Crystal	Symmetry	experimental value	Method	Cell volume per atom [Å³ per atom]
tetragonal caesium niobate	P4mm	CsNbO3 (P21/c): volume = 18.67 Å³/atom (diffraction)	r2SCAN	18
hexagonal Hg2Na	P6/mmm	volume = 23.58 Å³/atom (diffraction)	r2SCAN	24
monoclinic SbO5P	C2/c	volume = 12.35 Å³/atom (diffraction)	r2SCAN	12
Ti4Nb3Ga	R-3m	-	PBE	17
orthorhombic CaBeO4H4	Fdd2	-	r2SCAN+rVV10	8
orthorhombic Cu4Gd3Ge4	Immm	-	r2SCAN	18
orthorhombic Rh3Mn2As	Immm	-	r2SCAN	14
Cs2KCl	P4/nmm	-	PBE	83
Cs2OsCdH6	Fm-3m	-	r2SCAN	19
monoclinic IrSbP	P21	-	r2SCAN+rVV10	18
cubic AlVTi2	Fm-3m	-	r2SCAN	16
ordered inverse spinel VMg2O4	P4122	-	r2SCAN+U	10